Simulation summary

Formula & Symmetry & System & Functional & Remark & Result & lab value \\
\hline
Ta$_{2}$Mn$_{2}$SrO$_{9}$ & Cmc2$_{1}$ & - & PBE+U & - & maximum atom-resolved spin moment 3.950 μ_B & - \\
CsCdCrF6 & Imma & - & PBE+U & - & maximum atom-resolved spin moment 2.900 μ_B & - \\
WZrN$_{2}$ & R$\bar{3}$m & - & r2SCAN meta-GGA & - & mean atomic volume 11.0 Å³ per atom & - \\
AlSc$_{2}$As$_{3}$ & P$\bar{6}$m2 & - & DFT-LDA & - & mean atomic volume 19.3 Å³ per atom & - \\
BiTi$_{2}$LaO$_{6}$ & R32 & - & DFT-LDA & - & density of electronic states g(E) within roughly 0.2 eV on either side of the Fermi level 0.417 states/eV per atom & - \\
Ga$_{2}$TlSb$_{3}$ & I$\bar{4}$m2 & - & PET-OMat-S (machine-learned potential) & without LO-TO splitting & highest-frequency Γ mode without LO–TO splitting 196 cm^-1 & - \\
AgCs$_{2}$SbBr$_{6}$ double perovskite & Fm$\bar{3}$m & - & HSE06@PBE & - & calculated VBM–CBM gap 1.60 eV & band gap 1.64 eV (double perovskite, indirect) \\
NbHfSr$_{2}$O$_{6}$ & I4/m & - & r2SCAN meta-GGA & doubtful: it includes the strain energy of another functional's geometry & enthalpy of formation -3.40 eV/atom & - \\
Sn$_{2}$CdTe$_{3}$ & P$\bar{3}$m1 & on the lattice of CdGe2Te3 & DFT (PBE) & doubtful & density of electronic states g(E) within roughly 0.2 eV on either side of the Fermi level 0.176 states/eV per atom & - \\
Nb2O5 & I4/mmm & - & DFT (PBE) & - & enthalpy of formation -2.59 eV/atom & Nb2O5 (phase not stated): formation enthalpy -455.2 kcal/mol, or -2.82 eV/atom (298 K, combustion calorimetry) \\
ordered W$_{0.5}$Mo$_{0.5}$GeSi & Cm & -1% biaxial strain in the (010) plane & BLYP & - & calculated VBM–CBM gap 0.00 eV & - \\
ordered W$_{0.5}$Mo$_{0.5}$Te$_{2}$ & - & 2D sheet, -1.5% uniaxial strain in its plane, at right angles to a shortest lattice vector & GLLB-SC & - & calculated E$_{g}$^dir 1.728 eV & - \\
Mg$_{5}$PbS$_{3}$Se$_{3}$ & Cm & - & r2SCAN meta-GGA & - & enthalpy of formation -1.35 eV/atom & - \\
Ni$_{6}$CoMn & Pmm2 & - & MACE-MPA-0 (machine-learned potential) & - & G$_{Hill}$ 83.03 GPa; E$_{Hill}$ 216.9 GPa; Poisson's ratio (Hill) 0.306; longitudinal wave velocity of the polycrystalline aggregate 5.855 km/s; transverse wave speed c$_{T}$ in a polycrystalline solid 3.095 km/s; θ$_{D}$^el 460.9 K & - \\
CuMnNdLi$_{2}$ & P4/nmm & - & DFT (PBE) & - & mean atomic volume 19.0 Å³ per atom & - \\
In$_{3}$NAsSb & P3m1 & -0.8% biaxial strain in the (0001) plane & PET-MAD-S 1.6 (machine-learned potential) & - & energy difference ΔE with respect to the unstrained lattice 1.079 meV per atom; ⟨σ$_{∥}$⟩ (tension positive) -0.831 GPa & - \\
PbCl2-type BaF$_{2}$ & - & - & DFT (PBEsol) & - & lowest optical phonon frequency at Γ (imaginary shown as negative) 38.20 cm^-1; mean electronic dielectric constant ε$_{∞}$ 2.628; long-wavelength index of refraction (isotropic average) 1.621 & refractive index 1.518 (PbCl2 type, at 589 nm); BaF2 (Fm-3m): electronic permittivity 2.1 \\
GaAuTe$_{2}$ & R$\bar{3}$m & at 1 GPa & PBE+D3 & - & mean atomic volume 24.0 Å³ per atom & - \\
24R-SiC & R3m & +3.6% biaxial strain in the (0001) plane & MACE-MPA-0 (machine-learned potential) & - & energy difference ΔE with respect to the unstrained lattice 46.01 meV per atom; ⟨σ$_{∥}$⟩ (tension positive) 18.04 GPa & - \\
GeBi$_{2}$Te$_{4}$ & R$\bar{3}$m & - & rev-vdW-DF2 & - & mean atomic volume 32.5 Å³ per atom & volume 29.61 Å³/atom (diffraction) \\
Li2Ni3NbO8 & P63mc & -4.5% biaxial strain in the (0001) plane, other dimensions held & DFT (PBE) & - & maximum atom-resolved spin moment 0.705 μ_B; energy difference ΔE with respect to the unstrained lattice 48.52 meV per atom; ⟨σ$_{∥}$⟩ (tension positive) -18.59 GPa & - \\
HgSe$_{2}$ & Pa$\bar{3}$ & - & DFT (PBEsol) & - & mean atomic volume 25.2 Å³ per atom & - \\
PbSi$_{4}$Ge$_{5}$ & I$\bar{4}$m2 & +2% biaxial strain in the (001) plane & PET-OMAD-S (machine-learned potential) & - & energy difference ΔE with respect to the unstrained lattice 5.283 meV per atom; ⟨σ$_{∥}$⟩ (tension positive) 1.792 GPa & - \\
AuSbSSe & R3m & - & PBE+D3(BJ) & - & unit-cell parameter a 3.782 Å; c lattice constant 21.13 Å; mass per unit volume 8.179 g cm⁻³; mean nearest-neighbor separation 2.681 Å & - \\